Calculated properties

| compound | space group | case | theory | remark | result | expt. |
|---|---|---|---|---|---|---|
| SnGd2Ge6 | C2/m | - | PBE+U | - | lattice constant a 8.976 Å; lattice constant b 8.947 Å; lattice constant c 10.50 Å; β of the conventional cell 103.5 ° | - |
| Sr2TiCoO6 | P4/mmm | +1.5% uniaxial strain along [001] | LDA | doubtful: the k-mesh, or the interpolation on it, may be too coarse | largest spin moment on one atom 1.256 μB | - |
| α-AlF3 | R-3c | - | PBE | - | lowest optical phonon at the zone centre (negative if imaginary) 67.67 cm⁻¹; mean electronic relative permittivity 1.946; long-wavelength refractive index (mean over directions) 1.395; birefringence (extraordinary less ordinary index) 0.001 | refractive index = 1.38 (average index) |
| Bi2Os2O7 | Fd-3m | -0.75% biaxial strain in the (001) plane | r2SCAN | - | density 10.91 g/cm³; mean distance to the nearest neighbour 2.066 Å; shortest distance from Os to its first shell of neighbours 1.998 Å; longest distance from Os to its first shell of neighbours 2.003 Å; strain normal to the (001) plane 0.709 % | - |
| GeBiSbTe4 | - | two-dimensional structure | PBE | - | lattice constant a 4.298 Å; mean distance to the nearest neighbour 3.005 Å; height between the outermost atoms 11.22 Å; shortest distance from Te to its first shell of neighbours 2.845 Å; longest distance from Te to its first shell of neighbours 3.312 Å | - |
| γ-Si3N4 | Fd-3m | - | PET-OMat-S+D3(BJ) (machine-learned potential) | - | formation energy -1.19 eV/atom | formation enthalpy = -1.149 eV/atom (powder, oxide melt drop solution calorimetry) |
| CrMo3S4Se4 | P3m1 | uniaxial strain ∥ [11-20]: -0.8% | rVV10 | - | lattice constant a 3.257 Å; lattice constant c 25.44 Å; density 5.599 g/cm³; mean distance to the nearest neighbour 2.461 Å; shortest distance from Mo to its first shell of neighbours 2.432 Å; longest distance from Mo to its first shell of neighbours 2.561 Å | - |
| MoW2NbSe8 | Pmm2 | uniaxial strain ∥ [001]: -3% | PBE+D3(BJ) | - | energy relative to the unstrained cell 10.49 meV/atom; uniaxial stress, positive in tension -5.653 GPa | - |